formula & symmetry & experiment & method & volume [Å³/atom] \\
\hline
CsBrF2 & P4/mmm, tetragonal & - & r²SCAN & 26.6 \\
LiNb2O4Br3 & Cmm2, orthorhombic & - & r2SCAN+rVV10 & 18.4 \\
lithium silicide (Li3Si) & P6_3/mmc, hexagonal & - & r²SCAN & 15.3 \\
CaBeGe & P4/nmm & - & r²SCAN & 18.6 \\
Ca-Hg compound Ca2Hg & Pnma, orthorhombic & - & r²SCAN & 31.2 \\
Ca2Ni(CN2)N & Pmmm, orthorhombic & - & r2SCAN+rVV10 & 13.7 \\
CdCrO4 (cadmium chromate) & I4_1/amd, tetragonal & CdCrO4 (Cmcm): volume 14.29 Å³/atom (diffraction) & r²SCAN & 13.0 \\
lithium strontium gallium nitride (LiSrGaN2) & P2/m, monoclinic & LiSrGaN2 (C2/m): volume 13.00 Å³/atom (diffraction) & r2SCAN+rVV10 & 12.8 \\
potassium gold scandium iodide (K2AuScI6) & P4/mmm, tetragonal & - & r2SCAN+rVV10 & 39.6 \\
potassium zinc vanadium oxide (KZnVO4) & Cc, monoclinic & - & r²SCAN & 16.2 \\
Na5Ir2HF12 & P1, triclinic & - & r²SCAN & 12.7 \\
AgAlSiTe4 & Pc, monoclinic & - & r²SCAN & 31.8 \\
rubidium lithium oxide (RbLi3O2) & C2/m, monoclinic & - & r²SCAN & 11.9 \\
Nd8Ti8O19Se9 & P4/mmm, tetragonal & - & r²SCAN & 17.0 \\
niobium ruthenium carbide (NbRu3C) & Pm-3m, cubic & - & r²SCAN & 13.1 \\
ZnGeSbP & P222_1, orthorhombic & - & r2SCAN+rVV10 & 23.5 \\